Simulation summary

r2SCAN+rVV10 predicts that Ge$_{3}$Hf$_{3}$V$_{2}$ in P6$_{3}$/mcm has a shear modulus of 89 GPa and a Young's modulus of 221 GPa.
r²SCAN predicts that CeN$_{6}$Ti$_{4}$ in Cmcm has a shear modulus of 152 GPa and a Young's modulus of 378 GPa.
r²SCAN predicts that B$_{8}$Mn$_{3}$Mo$_{3}$ in Pmm2 has a shear modulus of 160 GPa and a Young's modulus of 390 GPa.
r²SCAN predicts that Sc$_{3}$Te$_{4}$ in I4/mmm has a shear modulus of 37 GPa and a Young's modulus of 90 GPa.
PBEsol predicts that hcp cadmium has a shear modulus of 20 GPa and a Young's modulus of 53 GPa. In experiments on it, the shear modulus is 24 GPa (polycrystal, cast block, average over directions, torsion) and the Young's modulus is 55 GPa (close-packed hexagonal).
r²SCAN gives lithium tungstate-IV in C2/c a shear modulus of 31 GPa and a Young's modulus of 82 GPa.
r²SCAN gives orthorhombic perovskite terbium cobaltite a shear modulus of 107 GPa and a Young's modulus of 275 GPa.
r2SCAN+rVV10 predicts that germanium (Ge) has a shear modulus of 55 GPa and a Young's modulus of 133 GPa. As measured, Ge (Fd-3m) has a shear modulus of 54.6 GPa and a Young's modulus of 133 GPa (single crystal, 298 K, whisker, along its axis).
r²SCAN gives Zr4V4Ni3Ru in Pm a shear modulus of 47 GPa and a Young's modulus of 129 GPa.
r²SCAN predicts that STa$_{2}$ in Pbcm has a shear modulus of 79 GPa and a Young's modulus of 202 GPa.
r²SCAN predicts that SbSc$_{3}$Se$_{2}$ in Immm has a shear modulus of 46 GPa and a Young's modulus of 116 GPa.
r²SCAN predicts that PtBi3 in Im-3 has a shear modulus of 24 GPa and a Young's modulus of 64 GPa.
r²SCAN gives Gd2RuCd in P4/mmm a shear modulus of 23 GPa and a Young's modulus of 62 GPa.
r2SCAN+D4 gives 1T-tantalum disulfide a shear modulus of 31 GPa and a Young's modulus of 75 GPa.
r2SCAN+rVV10 gives InTeTm$_{2}$ in Cmcm a shear modulus of 38 GPa and a Young's modulus of 97 GPa.
r²SCAN gives Ba4Cu in Cmce a shear modulus of 6 GPa and a Young's modulus of 16 GPa.
r2SCAN+rVV10 predicts that KS$_{2}$Sc in R$\bar{3}$m has a shear modulus of 36 GPa and a Young's modulus of 89 GPa.
r²SCAN gives 211 MAX phase AlCTi$_{2}$ a shear modulus of 123 GPa and a Young's modulus of 289 GPa. As measured, it has a shear modulus of 118 GPa (polycrystal, ultrasonic speeds of sound) and a Young's modulus of 277 GPa (polycrystal, ultrasonic speeds of sound).
r²SCAN predicts that As$_{3}$CoMn$_{3}$Ru$_{2}$ in Amm2 has a shear modulus of 66 GPa and a Young's modulus of 173 GPa.
PBEsol gives FeSc$_{2}$Si$_{2}$ in C2/m a shear modulus of 80 GPa and a Young's modulus of 199 GPa.
r²SCAN gives In4AsTe3 in I4/mmm a shear modulus of 23 GPa and a Young's modulus of 59 GPa.
r²SCAN gives Ag2Zn(CO3)2 in R-3 a shear modulus of 20 GPa and a Young's modulus of 57 GPa.
r²SCAN predicts that Hg$_{3}$Se$_{4}$Zn in I$\bar{4}$2m has a shear modulus of 17 GPa and a Young's modulus of 45 GPa.
r²SCAN predicts that Ga$_{2}$Mg$_{3}$S$_{6}$ in R3 has a shear modulus of 21 GPa and a Young's modulus of 53 GPa.